With GW (G0W0@r2SCAN), we obtain for Ga8As7Sb (I-42m) a theoretical smallest direct gap of 1.328 eV. With TASK, we obtain for C2H8N4O3 (P21/c) (at 1 GPa) a theoretical smallest direct gap of 6.735 eV. With HSE06, we obtain for Ba2AlBiO6 (I4/mmm) (on the lattice of Sr2AlBiO6) a theoretical smallest direct gap of 2.015 eV. With GW (G0W0@r2SCAN), we obtain for C2H12F6N2Si (C2/c) a theoretical smallest direct gap of 11.32 eV. Calculations on Cu6SnWS8 (F-43m) with r2SCAN50 yield a theoretical smallest direct gap of 4.391 eV. Calculations on KLaSiSe2S2 (P21) with HSE06 yield a theoretical smallest direct gap of 3.526 eV and an orientationally averaged effective hole mass (harmonic average) of 1.339 mₑ. Calculations on C10H8N2S (P-1) (at 4.5 GPa) with r2SCAN+D3(BJ) yield a theoretical smallest direct gap of 3.172 eV. Calculations on stannite Cu2ZnGeSe4 (+1% uniaxial strain along [110]) with HISS+SOC yield a theoretical smallest direct gap of 1.292 eV, an E(ε) − E(0) of 0.596 meV atom⁻¹ and a uniaxial stress (+ tensile, − compressive) of 0.879 GPa. Measurements on unstrained Cu2ZnGeSe4 (I-4) find a band gap of 1.38 eV (powder, diffuse reflectance). Calculations on Mg6Zn3HgS2Te8 (Cm) (+2% biaxial strain in the (100) plane, other dimensions held) with HSE06 yield a theoretical smallest direct gap of 1.691 eV, an E(ε) − E(0) of 4.564 meV atom⁻¹ and a mean in-plane stress (negative in compression) of 1.159 GPa. With B3LYP, we obtain for Al6N2P3As (P3m1) (at 4 GPa) a theoretical smallest direct gap of 0.794 eV. Calculations on GeC (P63/mmc) with evGW0@r2SCAN yield a theoretical smallest direct gap of 1.037 eV. With HSE06, we obtain for Sb4Ta2O11 (P-1) (+1.5% biaxial strain in the (001) plane) a theoretical smallest direct gap of 3.825 eV.